First-principles data

## PdSe$_2$F in C222$_1$, +1% uniaxial strain along [100]
PBEsol results
remark: without LO-TO splitting
highest Γ-point phonon frequency: 314 cm^-1

## Ti$_2$Rh in I4/mmm, -1% uniaxial strain along [001]
r2SCAN results
lattice parameter a: 3.058 Å
c-axis lattice parameter: 9.709 Å
ρ: 7.264 g/cm^3
⟨d$_{NN}$⟩: 2.673 Å
minimum first-shell distance around Ti: 2.673 Å
maximum first-shell Ti–neighbour separation r$_{max}$: 3.284 Å
experiment: unstrained Ti2Rh (MoSi2 type, I4/mmm): a = 3.078, c = 9.882 Å; unstrained Ti2Rh (phase not stated): density 6.76 g/cm³

## Ag4Ni in C2/m
EAM (force field) results
volume per atom: 16.1 Å³/atom

## hexagonal ZrO in P-62m, +1.8% shear strain between [0001] and [1-100]
r²SCAN+rVV10 results
electronic density of states near the Fermi level (within about 0.2 eV): 0.029 states/eV per atom
ΔE vs. the undeformed cell: 1.852 meV/atom
shear stress: 2.580 GPa

## SnPbSi$_2$Te$_6$ in P312
r²SCAN+rVV10+SOC results
remark: doubtful: the cell and its end members may not have kept one structure
E$_{mix}$ (ref. SnSiTe$_3$ and PbSiTe$_3$, both P-31m): -12.83 meV/atom

## CaMg$_3$Ta$_2$N$_6$ in P1
r2SCAN results
remark: without LO-TO splitting
highest Γ-point phonon frequency: 882 cm^-1

## Mg$_3$Pt$_3$Ge in R-3m
HSE06 results
electronic density of states near the Fermi level (within about 0.2 eV): 0.307 states/eV per atom

## wurtzite cadmium(II) telluride, +4.5% shear strain between [11-20] and [1-100]
PBEsol results
ΔE vs. the undeformed cell: 2.848 meV/atom
shear stress: 0.592 GPa

## α-vanadia, +3% uniaxial strain along [010]
PBEsol results
remark: without LO-TO splitting
highest Γ-point phonon frequency: 1009 cm^-1
experiment: unstrained V2O5 (layered V2O5 (PDF 41-1426), Pmmn): highest zone-centre phonon 996 cm⁻¹ (powder, operando Raman spectroscopy)

## RbK3Zn2As2H2 in No. 6, uniaxial strain ∥ [001]: -2.4%
r2SCAN results
ΔE vs. the undeformed cell: 1.085 meV/atom
stress along the uniaxial loading direction (positive for tension): -0.544 GPa

## CdHgSb2As2 in Pm
r²SCAN-L results
remark: doubtful: it includes the strain energy of another functional's geometry
E$_{mix}$ (ref. HgSbAs and CdSbAs, both R3m): 18.35 meV/atom

## CdHg$_2$Zn$_2$Te$_5$ in Imm2
r2SCAN results
ρ: 6.538 g/cm^3
⟨d$_{NN}$⟩: 2.750 Å
lattice parameter a: 4.504 Å
cell parameter along the b axis: 4.508 Å
c-axis lattice parameter: 32.09 Å
Te-site bond length averaged over the 4 nearest neighbours: 2.768 Å

## Pb$_3$ZnS$_3$Te in R3m
HSE06 results
ρ: 6.474 g/cm^3
⟨d$_{NN}$⟩: 2.532 Å
lattice parameter a: 9.700 Å
c-axis lattice parameter: 8.600 Å
Pb-site bond length averaged over the 4 nearest neighbours: 2.951 Å

## VPd3 in Pm-3m, +0.75% uniaxial strain along [111]
PBEsol results
remark: not the ground state; without LO-TO splitting
highest Γ-point phonon frequency: 225 cm^-1

## Ca$_3$SnF$_2$ in Cmcm
PBEsol results
remark: doubtful
ε(0): 24.5

## RaCaPd2O6 in P3m1
PBEsol results
remark: without LO-TO splitting
highest Γ-point phonon frequency: 628 cm^-1